Calculated properties

Within PBE, the (110) face of chalcopyrite CuGaSe2 (6.0 Å film) is found to have an ionization energy of 5.3 eV. Within PBE0@PBE, a two-dimensional crystal of In3AlGa2S3Se3 (Cm) (3 layers) (remark: doubtful: differences from other cells or methods may come from unequal k-meshes, smearings or other settings) is found to have an ionization energy of 6.0 eV. The (110) surface of Cs2NiF6 (Fm-3m) (9.4 Å film) was studied in PBEsol, where its ionization energy equals 7.4 eV. Within HSE06, a two-dimensional crystal of InTe (R3m) (1 layer) is found to have an ionization energy of 5.9 eV. Within PBEsol, the (110) surface of Pb3S2Se (I4/mmm) (6.0 Å film) is found to have an ionization energy of 4.4 eV. The (10-10) face of Mg2SnZn3S3Se3 (P31m) (18.1 Å film) was studied in PBE, where its ionization energy equals 4.8 eV. Within PBEsol, the (001) face of orthorhombic SrZrO3 (Pnma) (8.6 Å film) is found to have an ionization energy of 5.8 eV. The (11-20) face of wurtzite BP (P63mc) (8.0 Å film) was studied in PBE+D4, where its ionization energy equals 5.8 eV. Within HSE03, a neutral F vacancy (site 4 of 4) in a sheet of BaPbSn2F8 (24-atom cell) (remark: doubtful) is found to have an ionization energy of 3.8 eV. The (11-20) face of Mg4TeSe3 (R3m) (4.3 Å film) was studied in HSE06, where its ionization energy equals 6.7 eV. The (110) face of Cs2PdPt2Se4 (Fmmm) (5.7 Å film) was studied in HSE06@PBE (remark: doubtful: the cells may differ in a second way, such as a distortion that only some of them made, so their differences needn't come from the stated change), where its ionization energy equals 4.1 eV. Experiment gives BiI3 (R-3) an ionisation energy of 6.3 eV (film, ultraviolet photoelectron spectroscopy). A sheet of rhombohedral BiI3 (R-3) (2 layers) was studied in PBE+D3(BJ), where its ionization energy equals 6.4 eV. A two-dimensional crystal of Pb3SnO4 (Pm) (2 layers) was studied in PBE0@PBE (remark: doubtful), where its ionization energy equals 6.0 eV. Within PBEsol, the (110) surface of ZrPtGe (F-43m) (10.8 Å film) is found to have an ionization energy of 4.0 eV. Within PBEsol, the (11-20) surface of KHgAs (P63/mmc) (9.0 Å film) is found to have an ionization energy of 3.9 eV. A two-dimensional crystal of Sb2Se2Te (R3m) (2 layers) was studied in PBE+D3(BJ) (remark: doubtful), where its ionization energy equals 5.4 eV.